Computed values

At the HSE06 level, MgAl2S4 in Pnma shows a theoretical band gap of 4.1 eV. Experiment gives MgAl2S4 (Pnma) an optical gap of 4.33 eV (at 13 K, by optical absorption, on a single crystal).